NaGe2N3 (Cmc21) by AFQMC on cohesion (against r²SCAN) → AFQMC correction to the cohesive energy 0.09 eV per atom
SrCaGe(100) slab (Pnma) by r²SCAN → IP 2.24 eV
MgAl2GeN4 (Pmn21) by DD-RSH-CAM with spin-orbit coupling → calculated band gap Eg 5.63 eV
C15 ScCo2 by r²SCAN → formation energy -0.28 eV per atom; vs lab value: formation enthalpy -97.49 kJ/mol, or -0.3368 eV/atom (powder, direct synthesis calorimetry)
Sr2PbO4(111) slab (Pbam) by r²SCAN+rVV10 → surface formation energy 0.98 J/m²
Ba4GdCu3O9 (Pm-3n) by r²SCAN (remark: the magnetic order is undecided) → net magnetic moment μ 0.42 μ_B/atom
Li2MnH4 (Cmmm) by r²SCANh → maximum local moment m_max 3.64 Bohr magnetons, net magnetization 0.00 T
Cs2Te5 (Cmcm) by r²SCAN+rVV10 → volume 41.7 Å³/atom
Nb3P2 (Pnma) by r²SCAN → B0 204 GPa
211 MAX phase V2AlC by r²SCAN → volumetric mass density 4.92 g/cc, energy relative to the most stable decomposition products -41 meV/atom, total DOS at the Fermi energy 0.59 per eV per atom; vs lab value: density 4.81 g/cm³ (polycrystal)
Zr3MoN4 (Pm-3m) by r²SCAN → volume 11.7 Å³/atom
ScCrGe2 (Pbam) by r²SCAN → B0 97 GPa
NdRuBr(0001) slab (P-3m1) by r²SCAN+rVV10 → surface formation energy 0.11 J/m²
beta-Si3N4(11-20) slab (P63/m) by r²SCAN → surface formation energy 2.16 J/m²; vs lab value: Si3N4 (phase not stated): mean surface energy 1.8 J/m² (clean powder)
ScGeSe3 (R-3) by r²SCAN → smallest principal value of the conduction-band effective mass tensor 0.68 m_0, electron effective mass for density of states calculations 4.10 m_0, splitting between the lowest and next conduction bands at the conduction band minimum 0.83 eV, closest approach in energy of the next band to the lowest conduction band in the vicinity of the CBM 0.73 eV, magnitude of the exchange splitting of the conduction band edge 0.00 eV, hole effective mass in the lightest direction 1.88 m_0
Cu2MgSiTeSe3 (Cm), compare: mixture by BEEF-vdW → DFT formation energy E_form (BEEF-vdW) -0.451 eV per atom, Bayesian error estimate for the energy of formation (BEEF-vdW) 0.078 eV per atom, uncertainty in the energy above the competing-phase mixture 47 meV/atom, fraction of the ensemble in which it is lower in energy than the mixture of competing phases 13 %